compound, symmetry, system, theory, atomic volume [Å^3/atom], measured
Mg₂TlLiTe₃, P3m1, -, r2SCAN+rVV10, 31.5, -
Cu₂PdH₂, I4/mmm, -, DFT (r2SCAN), 8.9, -
Ba4Bi4I3, I4/mmm, -, optB86b-vdW, 39.5, -
Ta₂BaO₆, P-31m, -, DFT (r2SCAN), 15.7, -
PbRh₆SbAs₃, P-6m2, -, DFT (r2SCAN), 16.4, -
rutile TaO₂, -, -, hybrid DFT (HSE06), 11.7, TaO2 (I41/a): volume 11.31 Å³/atom (diffraction)
MoO₃·H₂O, P2₁, spin polarization neglected, r2SCAN+rVV10, 10.7, -
InRb₃O₃, P6₃/m, -, r2SCAN+rVV10, 24.1, -
Li₅OBr₃, Immm, -, DFT (PBEsol), 16.1, -
ScZrCo4Si4, P4/mmm, -, DFT (r2SCAN), 13.3, -
Li2Se, P42/mnm, -, r2SCAN+rVV10, 20.8, Li2Se (Fm-3m): volume 18.05 Å³/atom (diffraction)
Sn₂CuPd, P-3m1, -, DFT (r2SCAN), 19.3, -